First-principles data

Calculations on ScCuOTe in Pmm2 with optB88-vdW yield a cell volume per atom of 18.4 Å3/atom.
When GeO2 (P42/mnm) at ambient pressure is measured, the volume is 9.23 Å³/atom (diffraction). Calculations on tetragonal GeO2 (at 10 GPa) with PET-OMat-S (machine-learned potential) yield a cell volume per atom of 9.3 Å3/atom.
As measured, unstrained Nb3Pt (Pm-3n) has a volume of 17.16 Å³/atom (diffraction). Calculations on A15 Nb3Pt in #223 (+1% biaxial strain in the (001) plane) with PET-OMat-S (machine-learned potential) yield a cell volume per atom of 17.8 Å3/atom.
With SevenNet-0+D3(BJ) (machine-learned potential), we obtain for Ba2BiTaO6 in #148 (+1.6% biaxial strain in the (0001) plane) a cell volume per atom of 16.2 Å3/atom.
With PBEsol, we obtain for Ca2TiCrO6 in #123 a cell volume per atom of 10.9 Å3/atom.
With GFN1-xTB (tight binding), we obtain for ordered In0.75Ga0.125Al0.125N in #6 (at 3 GPa) a cell volume per atom of 15.6 Å3/atom.
Calculations on Nb4NiSi in P4/mcc with PBEsol yield a cell volume per atom of 15.7 Å3/atom.
With PET-MAD-S 1.6 (machine-learned potential), we obtain for Cd3ZnS4 in Pm (+0.5% biaxial strain in the (001) plane) a cell volume per atom of 23.9 Å3/atom.
With PBEsol, we obtain for VGe3 in #223 (+0.8% uniaxial strain along [111]) a cell volume per atom of 15.7 Å3/atom.
With r2SCAN+rVV10, we obtain for ordered In0.75Ga0.25Se0.75S0.25 in #156 a cell volume per atom of 27.4 Å3/atom.
Experiment gives unstrained AlH3 (Pnnm) a volume of 9.52 Å³/atom (293 K, diffraction). With r2SCAN, we obtain for AlH3 in #167 (-1% uniaxial strain along [0001]) a cell volume per atom of 8.2 Å3/atom.
Calculations on Ga5AlAs6 in #146 (+1.2% biaxial strain in the (0001) plane) with PET-MAD-S 1.6 (machine-learned potential) yield a cell volume per atom of 23.3 Å3/atom.
With PET-OMat-S (machine-learned potential), we obtain for IrMoO5 in #38 (-0.8% biaxial strain in the (001) plane) a cell volume per atom of 13.2 Å3/atom.
With GFN1-xTB (tight binding), we obtain for SnSi3 in P-4m2 (+2% biaxial strain in the (110) plane) a cell volume per atom of 24.5 Å3/atom.
Calculations on Co2MoVP4 in P-6m2 (-1.5% uniaxial strain along [0001]) with LDA yield a cell volume per atom of 12.3 Å3/atom.
Calculations on L11 PdPt in #166 with SevenNet-l3i5 (machine-learned potential) yield a cell volume per atom of 15.5 Å3/atom.
With PBE+U, we obtain for CaMn3Sn4O12 in #204 a cell volume per atom of 12.4 Å3/atom.
Calculations on FePtNi2 in #25 with PBE yield a cell volume per atom of 12.5 Å3/atom.
Measurements on TiAg (P4/mmm) find a volume of 17.17 Å³/atom (diffraction). With SevenNet-l3i5 (machine-learned potential), we obtain for TiAg in Pm-3m a cell volume per atom of 17.5 Å3/atom.
Calculations on Rh5Ga2As in #55 (+1% biaxial strain in the (100) plane) with MACE-MPA-0 (machine-learned potential) yield a cell volume per atom of 14.4 Å3/atom.
With PET-MAD-S 1.6 (machine-learned potential), we obtain for Ag9InSnBi in #156 (+2% biaxial strain in the (0001) plane) a cell volume per atom of 19.8 Å3/atom.
With r2SCAN, we obtain for HfSnO4 in #123 (at 4 GPa) a cell volume per atom of 10.6 Å3/atom.
Calculations on Sn2P in #141 with PBEsol yield a cell volume per atom of 22.8 Å3/atom.
In the lab, CdTe (F-43m) shows a volume of 34.01 Å³/atom (diffraction). Calculations on rock salt CdTe with PBEsol yield a cell volume per atom of 26.8 Å3/atom.
Calculations on Co2NCl in #115 with PBEsol yield a cell volume per atom of 12.2 Å3/atom.
When WSe2 (P63/mmc) is measured, the volume is 20.26 Å³/atom (diffraction). Calculations on 2H-WSe2 in #194 with r2SCAN+rVV10 yield a cell volume per atom of 20.8 Å3/atom.
Calculations on PbGePAs in #160 with LDA yield a cell volume per atom of 27.7 Å3/atom.
In experiments on RuGa (Pm-3m), the volume is 13.64 Å³/atom (diffraction). With r2SCAN, we obtain for B2 RuGa in Pm-3m a cell volume per atom of 13.5 Å3/atom.
Experiment gives LaOCl (P4/nmm) a volume of 19.47 Å³/atom (293 K, diffraction). With PET-OMat-S (machine-learned potential), we obtain for LaOCl in P4/nmm a cell volume per atom of 19.9 Å3/atom.
Measurements on unstrained TiRh (P4/mmm) find a volume of 14.95 Å³/atom (diffraction). With PET-OMAD-S (machine-learned potential), we obtain for L10 TiRh (-2% biaxial strain in the (110) plane) a cell volume per atom of 14.2 Å3/atom.
With PBE, we obtain for AuCu3-type Pd3Mg a cell volume per atom of 15.6 Å3/atom.
With r2SCAN, we obtain for CaPbHf2O6 in #38 a cell volume per atom of 13.5 Å3/atom.